First-principles data

1. Hf11N15 (space group C2/m, No. 12): DFT-r2SCAN energy of formation -1.75 eV/atom
2. VMo (space group Pm-3m, No. 221), (211) surface: DFT-PBEsol surface energy 3.25 J/m2
3. Ag2CdSnSe2S2 (space group P2/m): r²SCAN+rVV10 volume 20.8 Å³/atom
4. NaLi2VSi4O12 (space group P-1, No. 2): DFT-r2SCAN volume 11.1 Å³/atom
5. Ti3O (space group P6/mmm, No. 191): DFT-r2SCAN volume 13.5 Å³/atom; vs lab value: Ti3O (P-31c): volume 13.72 Å³/atom (diffraction)
6. MgNbAl2 (space group P4/mmm, No. 123): DFT-PBEsol net moment 0.00 μB/atom
7. KBa8Cu8P8 (space group P-3m1, No. 164): r²SCAN+rVV10 density 5.11 g/cm³, energy above competing phases 34 meV/atom, cohesive energy 4.03 eV/atom, states at Fermi level 0.17 per eV per atom
8. γ-cadmium hydroxide: DFT-HSE06 theoretical band gap 3.43 eV; vs lab value: Cd(OH)2 (P-3m1): band gap 4.45 eV (nanostructure, 40 nm, optical absorption)
9. Mo3ZnSi5 (space group P6122): DFT-r2SCAN energy of formation -0.36 eV/atom
10. K2CaSiO4 (space group Pca21, No. 29): DFT-r2SCAN net moment 0.00 μB/atom
11. Co3CuGa4 (space group Im-3m): r²SCAN+rVV10 energy of formation -0.15 eV/atom
12. Heusler Fe2TiSn (space group Fm-3m, No. 225): r²SCAN+rVV10 energy of formation -0.15 eV/atom
13. TlBa6Lu2Ta3O18 (space group P-3, No. 147), (01-11) surface: DFT-r2SCAN surface energy 1.18 J/m2
14. LiGdMo2O8 (space group P2/c), (100) surface: DFT-r2SCAN ionization energy 7.53 eV
15. Ti4WMoBi2 (space group P4/mmm, No. 123): DFT-r2SCAN bulk modulus 141 GPa
16. Ta4SbS (space group P4mm): DFT-r2SCAN volume 18.5 Å³/atom
17. LuBiS3 (space group C2/m, No. 12), (001) surface: r²SCAN+rVV10 ionization energy 6.97 eV
18. Cs2Sn2Te3 (space group I213): DFT-HSE06 theoretical band gap 1.25 eV
19. V3OsBe8 (space group P3m1, No. 156): DFT-r2SCAN bulk modulus 193 GPa
20. CuPb2Bi2 (space group P4bm, No. 100), (001) surface: DFT-r2SCAN surface energy 0.31 J/m2
21. VWMnFe3Al2 (space group R3m, No. 160): DFT-r2SCAN energy of formation -0.17 eV/atom
22. barium orthovanadate (space group R-3m, No. 166): derived from the study of a defect (r²SCAN, against HSE06's band edges), and from the study of self-trapping (r²SCAN, with the carrier's self-interaction removed) cost of replacing a hole by a proton -1.69 eV
23. CaY6ThC10 (space group Pm, No. 6): DFT-r2SCAN shear modulus 53 GPa, Young's modulus 135 GPa
24. Sr16Co7PtMo8O48 (space group P-1, No. 2): r²SCAN+U (remark: the magnetic order is undecided) lead of parallel spins over the best other order -8 meV per magnetic atom
25. CeZr6Sn16TcO48 (space group C2/m), (100) surface: DFT-r2SCAN surface energy 2.85 J/m2
26. Rb2Pd3Se4 (space group Fmmm, No. 69), v_{Se} (q = 0) defect: DFT-r2SCAN change of the net moment by a vacancy 0.00 μB
27. Na2La2V2SiO10 (space group I4/mmm, No. 139): DFT-r2SCAN density 5.23 g/cm³, cohesive energy 6.06 eV/atom
28. Cr3Mo2O12 (space group Pbcn, No. 60), (010) surface: DFT-r2SCAN surface energy 0.89 J/m2
29. ScGeO (space group P4/nmm, No. 129): DFT-r2SCAN net moment 0.00 μB/atom
30. K3Gd(BO3)2 (space group Pnma, No. 62), (112) surface: DFT-r2SCAN surface energy 0.74 J/m2
31. Fe2Ga (space group P6222, No. 180): DFT-r2SCAN energy of formation -0.09 eV/atom
32. Ag12Te (space group P4/nmm, No. 129): r²SCAN+rVV10 bulk modulus 96 GPa